Calculated properties

| formula | space group | system | functional | formation energy [eV per atom] | measured |
|---|---|---|---|---|---|
| NbO36Ta12Y3 | P1 | - | r²SCANh | -3.2 | - |
| SrNb2Se4 | Pmmn | - | r²SCAN | -1.4 | - |
| AlAuPt2 | I4/mcm | - | r²SCAN | -0.6 | - |
| KO3Sb | Pm-3m | - | r²SCAN+rVV10 | -1.8 | - |
| ZnAl6As4Se4 | P-421m | - | r²SCAN+rVV10 | -0.8 | - |
| Cs20As4PoS15F8 | Cm | - | HSEsol | -1.5 | - |
| AcCuO3 | Pm-3m | - | r²SCAN+U | -2.3 | - |
| Sn7Ge15IrO44(PO4) | P1 | - | r²SCANh | -1.7 | - |
| Pa5N7Te3 | P4/nmm | - | r²SCAN | -1.8 | - |
| AlAs2LiNaRb | Pbcm | - | HSE06+D3 | -0.8 | - |
| IKMg16Te31Zn15 | Cm | - | HSEsol | -0.8 | - |
| N17Sc15 | I4mm | - | r²SCAN+rVV10 | -1.9 | - |
| SrLaZnNbO6 | P21 | - | HSE06 | -2.9 | - |
| SrIF | R-3m | - | vdW-DF-cx | -2.8 | - |
| GeN4Si2 | P2_1/m | - | r²SCAN | -0.9 | - |
| (NH4)2Cd(NH3)2(C2O4)Cl2 | P-1 | - | r²SCAN+rVV10 | -0.8 | - |
| Ag | C2/m | - | r²SCAN+rVV10 | 0.1 | - |
| Ir4GaB3 | Pmmm | no spin | r²SCAN | -0.2 | - |
| CaLa7O32SeTa7 | P1 | - | r²SCANh | -3.3 | - |
| NbB2 | P-3m1 | - | r²SCAN | -0.5 | NbB2 (P6/mmm): formation enthalpy -198 kJ/mol (298 K, calorimetry) |
| CuTi3S6 | R3m | - | r²SCAN | -1.3 | - |
| GeIn4S4 | Pa-3 | - | HSE06 | -0.6 | - |
| BiO9Ta3 | Pnma | - | r²SCAN | -2.8 | - |
| InMg2Sb2 | P-3m1 | - | r²SCAN | -0.3 | - |
| Ca5Cl2Ga12H8O8S12 | P-3m1 | - | HSE06+D3 | -1.4 | - |
| Cu4Hf3O8 | R-3m | - | r²SCAN | -2.3 | - |
| Mn3MoO6 | R-3 | - | r²SCAN+U | -2.0 | - |
| Mg32S6Se25Te | P-6m2 | - | PBEsol | -1.3 | - |
| O3Ta2W | P4/mmm | - | r²SCAN | -1.8 | - |
| P2Te3 | P2_1/c | - | HSE06+D3 | 0.1 | - |
| CaNdTl2 | P4/mmm | - | BEEF-vdW | -0.4 | - |
| BaCa2HfO6Rb2 | C2/m | - | HSEsol | -2.7 | - |